DFT results

Within r²SCAN, tetragonal V$_{3}$Ni$_{2}$ (space group I4/mmm) is found to have a mean density of states in a window of roughly ±0.2 eV centred on E$_{F}$ of 0.870 states/eV per atom.

Within LDA, Hf2ZrVN4 (space group Pmmm) is found to have a mean density of states in a window of roughly ±0.2 eV centred on E$_{F}$ of 0.509 states/eV per atom, a spin polarization near E$_{F}$ of 18.99 % and a largest local spin magnetic moment μ$_{spin}$ of 0.675 μB.

Within rVV10, monoclinic HfTeSe (space group C2/m) (P = 6 GPa) is found to have a mean density of states in a window of roughly ±0.2 eV centred on E$_{F}$ of 0.192 states/eV per atom.

Within r²SCAN, orthorhombic MoNbPd$_{4}$ (space group Pmmm) is found to have a mean density of states in a window of roughly ±0.2 eV centred on E$_{F}$ of 0.603 states/eV per atom, an orientationally averaged unscreened plasma frequency of 5.591 eV and a direction-averaged resistivity scaling figure of merit (ρ$_{0λ}$) of 8.934 10⁻¹⁶ Ω m².

B2 PdCu ((111) plane strained biaxially by -1.5%, remaining dimensions unchanged) was studied in LDA, where its mean density of states in a window of roughly ±0.2 eV centred on E$_{F}$ equals 0.950 states/eV per atom, its mean Fermi velocity ⟨v$_{F}$⟩ equals 3.205 10⁵ m/s, its strain energy E$_{s}$ equals 9.083 meV per atom and its mean in-plane normal stress in the tension-positive convention equals -7.858 GPa.

Within r²SCAN, Ti2GaN (space group R-3m) (at 20 GPa) is found to have a mean density of states in a window of roughly ±0.2 eV centred on E$_{F}$ of 0.335 states/eV per atom and a mean Fermi velocity ⟨v$_{F}$⟩ of 4.073 10⁵ m/s.

Within PBEsol, tetragonal BaCa$_{2}$Y (space group P4/mmm) is found to have a mean density of states in a window of roughly ±0.2 eV centred on E$_{F}$ of 1.280 states/eV per atom, a mean Fermi velocity ⟨v$_{F}$⟩ of 1.839 10⁵ m/s, an isotropic shear modulus μ (Hill approximation) of 10.37 GPa, a Young's modulus (Voigt–Reuss–Hill average) of 26.24 GPa, a single-crystal elastic constant C11 of 29.73 GPa and a single-crystal elastic constant C12 of 12.34 GPa.

hexagonal TaNi$_{5}$ (space group P-62m) (using the VNi$_{5}$ cell parameters) was studied in HISS, where its mean density of states in a window of roughly ±0.2 eV centred on E$_{F}$ equals 0.476 states/eV per atom.

orthorhombic La$_{2}$ZrScGe$_{2}$ (space group Immm) (P = 8 GPa) was studied in vdW-DF2, where its mean density of states in a window of roughly ±0.2 eV centred on E$_{F}$ equals 1.230 states/eV per atom.

Within r²SCAN, tetragonal NiCu$_{4}$ (space group I4/m) ((001) plane strained biaxially by +2.4%, remaining dimensions unchanged) is found to have a mean density of states in a window of roughly ±0.2 eV centred on E$_{F}$ of 0.427 states/eV per atom, a strain energy E$_{s}$ of 14.01 meV per atom and a mean in-plane normal stress in the tension-positive convention of 7.799 GPa.

monoclinic CoSn (space group P2$_{1}$/m) was studied in r²SCAN, where its mean density of states in a window of roughly ±0.2 eV centred on E$_{F}$ equals 0.940 states/eV per atom and its mean Fermi velocity ⟨v$_{F}$⟩ equals 2.557 10⁵ m/s.

monoclinic TaAu$_{5}$ (space group C2/m) (+1.5% equibiaxial strain in (001)) was studied in PBEsol, where its mean density of states in a window of roughly ±0.2 eV centred on E$_{F}$ equals 0.483 states/eV per atom, its strain energy E$_{s}$ equals 4.732 meV per atom and its mean in-plane normal stress in the tension-positive convention equals 2.919 GPa.

Ag2CuAsTe4 (space group I-4) (-1% biaxial strain in the (110) plane) was studied in r2SCAN+D3(BJ)-ATM+SOC, where its mean density of states in a window of roughly ±0.2 eV centred on E$_{F}$ equals 0.198 states/eV per atom.

Within PBEsol, Ni2Si (space group Fm-3m) (on the lattice of Ir2Si) is found to have a mean density of states in a window of roughly ±0.2 eV centred on E$_{F}$ of 0.810 states/eV per atom, a mean Fermi velocity ⟨v$_{F}$⟩ of 3.992 10⁵ m/s and a largest local spin magnetic moment μ$_{spin}$ of 0.000 μB.

Within r²SCAN, Pt3Pb (space group Pm-3m) (on the lattice of Pt3Al) is found to have a mean density of states in a window of roughly ±0.2 eV centred on E$_{F}$ of 0.238 states/eV per atom and a mean Fermi velocity ⟨v$_{F}$⟩ of 3.728 10⁵ m/s.

SrCu5 (space group F-43m) was studied in optB88-vdW, where its mean density of states in a window of roughly ±0.2 eV centred on E$_{F}$ equals 0.573 states/eV per atom.

cubic perovskite strontium ferrate(IV) (space group Pm-3m) (+3% equibiaxial strain in (110)) was studied in r²SCAN, where its mean density of states in a window of roughly ±0.2 eV centred on E$_{F}$ equals 0.135 states/eV per atom, its spin polarization near E$_{F}$ equals 47.07 %, its largest local spin magnetic moment μ$_{spin}$ equals 3.375 μB, its strain energy E$_{s}$ equals 19.92 meV per atom and its mean in-plane normal stress in the tension-positive convention equals 9.098 GPa. Measurements on unstrained SrFeO3 (cubic perovskite, Pm-3m) find an ordered moment of 2.96 μB (single crystal, for Fe, 2 K, single-crystal neutron diffraction).

cubic Ti$_{3}$Ir (space group Fm-3m) was studied in HSE12s (remark: doubtful: the cells may be in different spin or electronic states, so their differences needn't come from the stated change), where its mean density of states in a window of roughly ±0.2 eV centred on E$_{F}$ equals 1.279 states/eV per atom and its mean Fermi velocity ⟨v$_{F}$⟩ equals 3.323 10⁵ m/s.

Within HLE17, orthorhombic Ba$_{2}$Mn$_{2}$FeCoP$_{4}$ (space group C222) (P = 3 GPa) is found to have a mean density of states in a window of roughly ±0.2 eV centred on E$_{F}$ of 0.678 states/eV per atom.

Cu2Zn4AlSi (space group P-6m2) was studied in LDA, where its mean density of states in a window of roughly ±0.2 eV centred on E$_{F}$ equals 0.280 states/eV per atom.

Within r²SCAN, Zr2Se (space group P63/mmc) is found to have a mean density of states in a window of roughly ±0.2 eV centred on E$_{F}$ of 0.513 states/eV per atom.

Pt4Si3Ge (space group Pm) (-2% uniaxial strain along [001]) was studied in WC, where its mean density of states in a window of roughly ±0.2 eV centred on E$_{F}$ equals 0.237 states/eV per atom.

Within HISS, RuCu8 (space group I4/mmm) (at 3 GPa) is found to have a mean density of states in a window of roughly ±0.2 eV centred on E$_{F}$ of 0.269 states/eV per atom.

tetragonal Pt$_{2}$CuGa (space group P4/mmm) was studied in TPSS, where its mean density of states in a window of roughly ±0.2 eV centred on E$_{F}$ equals 0.203 states/eV per atom and its mean Fermi velocity ⟨v$_{F}$⟩ equals 5.796 10⁵ m/s.